DFT results

Q: What does mBJ give for InGa₃N₄ (space group P3m1, No. 156)?
A: The hole effective mass (harmonic mean over directions) is 0.697 m_0.

Q: What does TPSS give for KAgBr2 (space group P-3m1) (at 3 GPa)?
A: The computed direct band gap is 2.754 eV.

Q: What does LDA give for GdCo₂ (space group F-43m, No. 216)?
A: The DOS near EF (about ±0.2 eV) is 1.350 states/eV per atom and the largest local magnetic moment (spin contribution) is 6.891 Bohr magnetons.

Q: What does GGA-PBE give for CdZnTe₂ (space group P6₃mc, No. 186)?
A: The atomic volume is 32.8 Å³/atom.

Task: estimate the GGA-PBEsol result for Zr₃Ti₃In₂C₂ (space group P-4m2, No. 115) ((001)-plane biaxial strain: +0.75%).
Answer: atomic volume 17.0 Å³/atom

Experiment gives AuAl2 (Fm-3m) at ambient pressure a volume of 18.00 Å³/atom (diffraction).
Q: What does rev-vdW-DF2 give for purple plague (AuAl₂) (space group Fm-3m, No. 225) (at p = 8 GPa)?
A: The atomic volume is 17.3 Å³/atom.

Q: What does GGA-PBEsol give for RuCo6Ni (space group Pm)?
A: The total magnetic moment per atom is 1.26 μB per atom.

Q: What does PW91 give for InScO₃ (space group P6₃/mmc, No. 194) (remark: without LO-TO splitting)?
A: The highest phonon wavenumber at q = 0 (without LO–TO splitting) is 627 cm⁻¹.

Q: What does SevenNet-l3i5 (machine-learned potential) give for NiO (space group P4₂/mmc, No. 131) ([100] axis strained uniaxially by +2%)?
A: The energy relative to the unstrained structure is 1.877 meV per atom and the stress along the uniaxial loading direction (positive for tension) is 2.727 GPa.

Task: estimate the PET-OMat-S (machine-learned potential) result for Ti₂RuNiSi₂ (space group P2₁/m, No. 11).
Answer: isotropic shear modulus μ (Hill approximation) 76.40 GPa and aggregate Young's modulus Y (VRH) 200.1 GPa

Q: What does PBEsol+D3(BJ) give for LuGa₂AlO₆ (space group Cm, No. 8)?
A: The atomic volume is 11.3 Å³/atom.

Experiment gives Li8SnO6 (R-3) a volume of 8.77 Å³/atom (diffraction).
Task: estimate the MACE-MPA-0 (machine-learned potential) result for Li₈SnO₆ (space group P6₃cm, No. 185).
Answer: atomic volume 10.4 Å³/atom